- rhombohedral Sb (R-3m), -0.5% biaxial strain in the (11-20) plane: HSE06 hybrid DFT (remark: without LO-TO splitting) top zone-centre optical mode 167 cm⁻¹; vs expt.: unstrained Sb (rhombohedral beta-phase (grey arsenic type), R-3m): highest zone-centre phonon = 149.2 cm⁻¹ (Raman spectroscopy)
- Hf-Mn-Au compound HfMnAu4 (P4/mmm, No. 123), at 8 GPa: vdW-DF magnetic moment 0.7 μ_B/atom
- barium ruthenium carbide BaRu2C2 (I4/mmm, No. 139): PET-OMat-S (machine-learned potential) mean atomic volume 17 A^3/atom
- Ti-Mo-Al compound TiMoAl2 (Imm2, No. 44): BEEF-vdW ΔE_f -0.3 eV/atom
- CdSn2Se2Te (P3m1, No. 156): r2SCAN meta-GGA ΔE_f -0.4 eV/atom
- calcium manganese fluoride CaMnF6 (R-3, No. 148), +0.5% biaxial strain in the (0001) plane: SevenNet-l3i5 (machine-learned potential) E_strained − E_unstrained -0.001 meV atom⁻¹, mean biaxial stress (tension positive) 0.004 GPa
- RbCs5P2 (P3m1): PET-OMat-S (machine-learned potential) (remark: without LO-TO splitting) top zone-centre optical mode 135 cm⁻¹
- strontium tin carbide SrSnC (P4/nmm, No. 129): r2SCAN meta-GGA ρ_0 × λ (∥ c) 43.14 10⁻¹⁶ Ω m²
- Ta-Cu-Ni compound Ta4CuNi2 (Cmmm, No. 65): HSE06 hybrid DFT mean atomic volume 15 A^3/atom
- rutile VO2 (P4_2/mnm, No. 136), -1% uniaxial strain along [110]: r2SCAN meta-GGA average transverse strain 0.144 %
- Nb-Ru-Mo compound Nb4Ru2Mo3 (P-3m1, No. 164): MACE-MPA-0 (machine-learned potential) (remark: without LO-TO splitting) top zone-centre optical mode 227 cm⁻¹
- Cd2MgSTe2 (P3m1, No. 156): GGA-PBEsol m_e* 0.11 m₀
- L21 NbCo2Al, -0.8% biaxial strain in the (001) plane: MACE-MPA-0 (machine-learned potential) (remark: without LO-TO splitting) top zone-centre optical mode 330 cm⁻¹
- Co-Pt compound Co4Pt (I4/m, No. 87): HSE06 hybrid DFT density of states within about 0.4 eV of the Fermi energy 0.299 states/eV per atom, spin polarization near the Fermi level -25.67 %, highest spin magnetic moment among all atomic sites 2.184 μB
- Ni-Cu-In compound NiCu2In4 (R-3m, No. 166), +3% biaxial strain in the (0001) plane: HSE06 hybrid DFT mean atomic volume 20 A^3/atom
- Zr2IClBr4 (Pm): r2SCAN+rVV10 (remark: doubtful: it includes the strain energy of another functional's geometry) ΔE_f -1.8 eV/atom
- GaAlSeS (P3m1, No. 156): PBEsol+D3(BJ) ΔE_f -0.7 eV/atom
- MgSnN2 (I-42d): r2SCAN meta-GGA directionally averaged hole effective mass (harmonic mean) 0.426 m₀
- rubidium calcium thorium oxide Rb2CaThO4 (P2/m, No. 10), +3.6% biaxial strain in the (010) plane: r2SCAN+D4+SOC calculated smallest valence-to-conduction band gap at the same k-point 3.499 eV
- Sc-Ni-Zn compound Sc2NiZn (Amm2, No. 38), on the lattice of Y2NiZn: WC density of states within about 0.2 eV of the Fermi energy 1.083 states/eV per atom, ⟨v_F⟩ 2.366 10⁵ m/s
- yttrium silver tin sulfide YAgSn2S4 (P2/m, No. 10), +2% uniaxial strain along [001], other dimensions held: r2SCAN meta-GGA (remark: doubtful) mean high-frequency relative permittivity 10.81, long-wavelength index of refraction (isotropic average) 3.288
- LiNbO3-type ZnSnO3 (R3c), +3% biaxial strain in the (11-20) plane: r2SCAN+D3(BJ)-ATM static k value 17
- Ga5AlP4Sb2 (Pmm2, No. 25): GGA-PBEsol bulk elastic modulus 72 GPa
- orthorhombic Cu2GeSe3, +1% biaxial strain in the (010) plane: GGA-PBEsol lowest ω_opt(Γ) (< 0 if imaginary) 53.52 cm⁻¹